Simulation summary

Within DFT (PBEsol), cubic Hg4Po3Te [Pm-3m, #221] is found to have a bulk modulus K of 56 GPa.

Within r2SCAN+rVV10+SOC, Li substituting for Pd in tetragonal MgPtPd2 [P4/mmm, #123] (substituted fraction x = 1/16) (remark: doubtful: it includes the strain energy of another functional's geometry) is found to have an energy of substitution of -0.32 eV.

Within optB86b-vdW, a film, in (101) orientation, of PdAuAl4 (t_film ≈ 14 Å, surface ∥ parent {111}_cubic, outermost Al → In) is found to have a DOS near E_F (about ±0.2 eV) of 0.389 states/eV per atom.

Within TASK, the orthorhombic Mg2ZnO3(1 0 0) surface [Cmc21, #36] (slab thickness = 9.8 Å) is found to have an IP of 5.32 eV.

Within r2SCAN+SOC, the trigonal IrPt2(10-10) surface [P-3m1, #164] (slab thickness = 21.5 Å) is found to have a surface energy per unit area of 2.04 J/m^2.

Within HSE06+D3(BJ), Ca substituting for Sb (3-fold site) in stibnite Sb2S3 [Pnma, #62] (substituted fraction x = 1/16) is found to have a theoretical max. energy gap near E_F of 1.593 eV and a theoretical energy gap between occupied and unoccupied states of 0.000 eV. In experiments on undoped Sb2S3 (orthorhombic stibnite, Pnma), the band gap is 1.7 eV (single crystal, optical absorption).

orthorhombic LaO3 [Cmcm, #63] was studied in TM, where its DOS near E_F (about ±0.2 eV) equals 0.167 states/eV per atom.

the tetragonal Zr4NiZn3(1 1 0) surface [P4/mmm, #123] (slab thickness = 11.5 Å) was studied in DFT (r2SCAN), where its E_vac − E_F equals 4.05 eV.

YZn2Ga2 [P4/nmm] was studied in DFT (PBEsol), where its bulk modulus K equals 88 GPa.

tetragonal ThNAt [P4/nmm, #129] was studied in HSE06+D3(BJ), where its effective mass of electrons equals 0.64 m₀.

Within rMS-RPBEl, the (001) surface of BaPtAl2 [Cmcm] (11.0 Å film) is found to have an E_vac − E_F of 3.20 eV.

Within DFT (PBEsol), Mo substituting for Al in gahnite (ZnAl2O4) (substituted fraction x = 1/8) is found to have a net magnetic moment of the simulation cell (spin only) of 3 μB and a largest on-site spin moment of 1.827 μB.

orthorhombic Co3Pt3Ni2 [Immm, #71] was studied in DFT (r2SCAN), where its DOS near E_F (about ±0.2 eV) equals 0.712 states/eV per atom, its spin polarisation near the Fermi level equals -69.41 % and its largest on-site spin moment equals 2.144 μB.

Within PET-OMAD-S (machine-learned potential), monoclinic ordered In0.5Ga0.5S [P21/m, #11] is found to have a shear modulus (VRH average) of 10.61 GPa, a Hill-averaged Young's modulus of 25.72 GPa, an isotropic Poisson ratio (VRH) of 0.212, a v_L (polycrystal) of 2.741 km/s, a shear sound speed (polycrystalline) of 1.657 km/s and a θ_D from the mean sound velocity of 182.4 K.

the monoclinic Hf2Zr2Nb3N7(0 0 1) surface [C2/m, #12] (slab thickness = 14.0 Å) was studied in hybrid DFT (HSE06) (remark: doubtful: it includes the strain energy of another functional's geometry), where its surface energy per unit area equals 2.08 J/m^2.

Within DFT (r2SCAN), TiBiSe2 [P-6m2] (remark: doubtful) is found to have a spin polarisation near the Fermi level of 26.24 %.

A neutral C vacancy (next to 3 Nb and 3 Ti) in Ti2WNb2C5 [R3m] (40-atom cell, from the pure elements) was studied in DFT (PBEsol), where its ΔE_f equals 0.69 eV.

monoclinic Bi3SbTe2 [C2/c, #15] was studied in SevenNet-0 (machine-learned potential) (remark: doubtful: it relaxed to a cell whose proportions differ from the given one's by over 8%; without LO-TO splitting), where its highest phonon wavenumber at q = 0 (without LO–TO splitting) equals 103 cm⁻¹.

Within r2SCAN+D3(BJ), a neutral As-site vacancy (site 1 of 3) in trigonal Ga9NAs8 [P31m, #157] (supercell size: 36 atoms, reference: pure elements) (remark: doubtful: it includes the strain energy of another functional's geometry) is found to have a ΔE_f of 3.34 eV.

Within DFT (r2SCAN), the monoclinic Fe7Ga3(1 1 0) surface [C2/m, #12] (slab thickness = 10.5 Å) is found to have an E_vac − E_F of 4.28 eV.

Zr substituting for Ti (next to 6 N) in trigonal Ti8Si2C3N3 [P-3m1, #164] (with 12.5% zirconium) was studied in DFT (PBEsol), where its DOS near E_F (about ±0.4 eV) equals 0.306 states/eV per atom.

Within hybrid DFT (HSE06), Au substituting for Be in orthorhombic BeSiN2 [Pna21, #33] (substituted fraction x = 1/8) is found to have a unit cell dimension a of 5.057 Å, a cell parameter along the b axis of 5.858 Å, a cell parameter along the c axis of 4.718 Å, an average distance from the dopant site to its 4 nearest neighbors of 2.131 Å and a change in average atomic volume of 5.476 %.

Within rMS-RPBEl, Te substituting for Ta in 2Ha-TaSe2 (substituted fraction x = 1/8) (remark: doubtful: it includes the strain energy of another functional's geometry) is found to have an energy of substitution of 3.67 eV.

tetragonal TiPt6Sn [P4/mmm, #123] was studied in DFT (r2SCAN), where its DOS near E_F (about ±0.4 eV) equals 0.409 states/eV per atom.